{"formula": "BaIrSi3", "sg": "I4mm", "case": "(110) face", "xc": "PBE", "workfunction [eV]": 3.48}
{"formula": "LiMgCl3", "sg": "P-31m", "xc": "r²SCAN+rVV10", "calculated energy gap [eV]": 6.03}
{"formula": "Si–Si dimer with H2N on the left atom and Cl on the right", "xc": "Quantum ESPRESSO (PBE, equivalent core)", "N 1s BE shift [eV]": -0.13, "Si 2p XPS shift of the left-hand atom [eV]": 0.61}
{"formula": "CaBeF4", "sg": "P6_222", "xc": "r²SCAN", "heat of formation [eV/atom]": -3.86}
{"formula": "layered LiRhO2", "sg": "R-3m", "xc": "r²SCAN", "heat of formation [eV/atom]": -1.43}
{"formula": "Th2Ge", "sg": "I4/mcm", "xc": "PBE", "D_calc [g/cc]": 10.66, "formation energy ΔE_cp relative to the most competing phases [meV atom⁻¹]": -4, "energy of cohesion [eV/atom]": 6.02, "N(E_F) [per eV per atom]": 0.69}
{"formula": "ZnAlF5", "sg": "Immm", "case": "(010) face", "xc": "r²SCAN", "E_vac − E_VBM [eV]": 9.93}
{"formula": "TiC/AlN/GaN heterostructure with a 14-monolayer AlN barrier under +0% strain", "xc": "Our DFT code (PBE)", "remark": "planes in order from the GaN", "2DEG sheet density [10¹²/cm²]": 16.8, "average barrier height [eV]": 2.05, "minimum buckling height of the nitride planes [angstrom]": 0.58, "depth of the 2DEG [angstrom]": 12.7, "intersubband spacing [eV]": 0.327}
{"formula": "LiAlSiO4", "sg": "I212121", "xc": "G0W0 from r²SCAN", "smallest direct energy gap from single-shot GW with r²SCAN orbitals and eigenvalues [eV]": 8.56, "energy difference between the lowest direct and fundamental quasiparticle gaps (G₀W₀, r²SCAN starting point) [eV]": 0.00}
{"formula": "CsMgCl3", "sg": "R-3m", "measured": "CsMgCl3 (P63/mmc): band gap 8.5 eV", "xc": "HSE06", "calculated minimum vertical gap between the valence and conduction bands [eV]": 6.69}
{"formula": "Rb2ZrO3", "sg": "Cmcm", "xc": "r²SCAN+rVV10", "D_calc [g/cc]": 4.47, "energy of cohesion [eV/atom]": 5.41}
{"formula": "CsZrRh5As2", "sg": "P4/mmm", "xc": "PBE", "net spin moment [μ_B/atom]": 0.00}
{"formula": "Hf2Ga3Sb", "sg": "Cmcm", "xc": "r²SCAN", "net spin moment [μ_B/atom]": 0.00}
{"formula": "LaIr2B2", "sg": "Fddd", "xc": "r²SCAN", "D_calc [g/cc]": 11.80, "formation energy ΔE_cp relative to the most competing phases [meV atom⁻¹]": -63, "energy of cohesion [eV/atom]": 6.96, "N(E_F) [per eV per atom]": 0.41}
{"formula": "LaSI", "sg": "Pbca", "xc": "HSE06", "calculated minimum vertical gap between the valence and conduction bands [eV]": 3.10}
{"formula": "GdBO3", "sg": "Pnma", "xc": "r²SCAN", "D_calc [g/cc]": 6.47, "formation energy ΔE_cp relative to the most competing phases [meV atom⁻¹]": 36, "energy of cohesion [eV/atom]": 7.02}